Crystal & Space group & System & experiment & Theory & Remark & Ionization energy [eV] \\
\hline
SnSSe & Cm, monoclinic & 2D sheet, 1-layer-thick film & - & PBE+D3(BJ) & doubtful & 6.0 \\
SnSi2 & P-3m1 & (11-20) surface, 6.2 Å film, hydrogen-capped & - & DFT-PBE & - & 4.9 \\
rutile (TiO₂) & - & (110) slab, 12.9 Å slab & ionisation energy = 8.2 eV ((110) face) & PW91 & - & 7.2 \\
WMoO6 & Amm2 & sheet, 1 layer & - & hybrid DFT (HSE06) & doubtful & 9.1 \\
Ga₂AlAs₂Sb(100) slab & Pmn2₁, orthorhombic & 8.2 Å slab & - & DFT (LDA) & - & 5.0 \\
Rb₂PdC₂(112̄0) slab & P3̄m1, trigonal & 10.7 Å slab & - & DFT-PBE & - & 2.3 \\
Ge₃N₄ & - & thin film exposing the (0001) face, ≈8 Å thick, N → Sb substitution at the outermost N sites & - & DFT (LDA) & - & 5.4 \\
Ca3In2As4 & Pnnm & (001) surface, 8.7 Å film & - & DFT-PBE & - & 4.0 \\
4H-SiC(101̄0) slab & - & 8.0 Å film with H-terminated surfaces & - & DFT-PBEsol & - & 5.0 \\
ordered BiSbS₀.₅Te₂.₅ & Pm, monoclinic & 2D sheet, N = 3 layers & - & HSE06@PBE & doubtful & 5.3 \\
Bi2O2Se & I4/mmm & (101) surface, 11.2 Å film & Bi2O2Se (I4/mmm): ionisation energy = 5.1 eV (n-type, valence band level) & DFT-PBE & - & 4.6 \\
Cd₂AsCl(112̄0) slab & R3m, rhombohedral & 6.6 Å slab & - & DFT-PBEsol & - & 5.4 \\